DFT results

Pt2NiCoAl6 (P3m1); DFT (PBEsol); cell volume per atom 14.7 Å³ per atom
C4H10N4O2 (P-1), at 4 GPa; rev-vdW-DF2; effective mass of electrons 2.15 m_0
Mg2CdZnTe4 (I-42m), under biaxial strain of +2% in the (001) plane, other dimensions fixed; HSE06 hybrid DFT; computed energy band gap 2.25 eV
ordered In0.75Ga0.25P (Amm2), +1.5% isotropic strain within the (001) plane; r2SCAN meta-GGA; effective mass of electrons 0.09 m_0
Li2TeS4 (I-42m); rev-vdW-DF2; effective mass of electrons 1.17 m_0
Cr5Al2CN2 (R-3m), cell parameters taken from Ti5Al2CN2; r2SCAN meta-GGA; computed energy band gap 0.00 eV
Cs2KVBr6 (Fm-3m), on the lattice of Cs2KVCl6; DFT (PBEsol); total magnetic moment per atom 0.20 Bohr magnetons per atom
CrV2CN2 (Fmmm), -0.5% biaxial strain in the (001) plane; PBEsol+DMFT; maximum PM-phase persistent d-shell moment 0.776 μB; largest instantaneous d-shell magnetic moment 2.014 μB; quasiparticle mass enhancement 1.618
PbTi3O7 (P21/m); PET-OMat-S (machine-learned potential); cell volume per atom 12.6 Å³ per atom
Y2Pt4ZnIn3 (P-4m2); SevenNet-0 (machine-learned potential); minimum optical phonon frequency ω_min at the Γ point (imaginary modes negative) 24.58 cm⁻¹
In3AlAs2Sb2 (P3m1); PET-OMAD-S (machine-learned potential); cell volume per atom 29.9 Å³ per atom
ScSiGeTaO8 (I-4m2), +0.8% isotropic strain within the (001) plane; DFT (PBEsol); computed min. direct gap 4.078 eV
Pb2HgS3 (I4/mmm); AM05; DOS near EF (about ±0.2 eV) 0.113 states/eV per atom
NbPdSi (Pnma), -1% isotropic strain within the (001) plane; HSE06 hybrid DFT; cell volume per atom 14.8 Å³ per atom
Ti5Ru3 (P4/mmm); PET-OMAD-S (machine-learned potential); E_f -0.57 eV per atom
Ta2W3Mo2 (R-3m), +2% isotropic strain within the (0001) plane; DFT-LDA; DOS near EF (about ±0.2 eV) 0.423 states/eV per atom; E(ε) − E(0) 16.59 meV per atom; average in-plane normal stress (+ tensile, − compressive) 8.551 GPa
Li2HgSnSSe3 (Cm); PET-OMAD-S (machine-learned potential); Hill shear modulus 12.64 GPa; Hill-averaged Young's modulus 33.79 GPa; Voigt-Reuss-Hill Poisson ratio ν_VRH 0.336; speed of sound (longitudinal, polycrystalline) 3.186 km/s; aggregate shear-wave velocity VS 1.583 km/s; elastic-constant Debye temperature TD 181.4 K
HBr phase III (Cmc21), +2.4% biaxial strain in the (001) plane, other dimensions held; PBEsol+D3(BJ); effective mass of electrons 0.37 m_0
Ga5Al3Se5S3 (P3m1), under 1.5 GPa; rev-vdW-DF2; cell volume per atom 22.7 Å³ per atom
CrB-type YCo (Cmcm); MVS; DOS near EF (about ±0.2 eV) 0.963 states/eV per atom; mean magnitude of the group velocity on the Fermi surface 1.805 10⁵ m/s
Au5In (R32); AM05 (remark: doubtful: it includes the strain energy of another functional's geometry); E_f -0.08 eV per atom
Y3Si (Pm-3m); r2SCAN meta-GGA; cell volume per atom 25.2 Å³ per atom
Pt7Al (Fm-3m), under 6 GPa; PET-OMAD-S (machine-learned potential); cell volume per atom 14.4 Å³ per atom
HgCd2S2Se (R3m); r2SCAN meta-GGA; effective mass of electrons 0.07 m_0
LiAlO2 (P63/mmc); MS-PBEl; cell volume per atom 9.9 Å³ per atom [observed: LiAlO2 (P41212): volume = 10.43 Å³/atom (345 K, diffraction)]
BaAl2TiO6 (P4/mmm); PBEsol+DMFT; maximum PM-phase persistent d-shell moment 0.000 μB; largest instantaneous d-shell magnetic moment 1.183 μB
Y2Pt4PbGa (P-31m); r2SCAN meta-GGA; DOS near EF (about ±0.4 eV) 0.452 states/eV per atom; energy relative to the ordered P-3m1 structure -19.50 meV per atom
VPd5As (P4/mmm); HSE12 (remark: doubtful: the cell isn't fully relaxed); cell volume per atom 15.4 Å³ per atom
GaAl5P5As (P3m1), -2.4% isotropic strain within the (0001) plane; MS2; effective mass of electrons 0.33 m_0
CaNb2In4 (I4/mmm); DFT (PBEsol); minimum optical phonon frequency ω_min at the Γ point (imaginary modes negative) 73.26 cm⁻¹
GaAl3P2Sb2 (Amm2); DFT (PBEsol); cell volume per atom 24.4 Å³ per atom
Ba2PdS (Imma); PET-OMat-S (machine-learned potential); cell volume per atom 34.6 Å³ per atom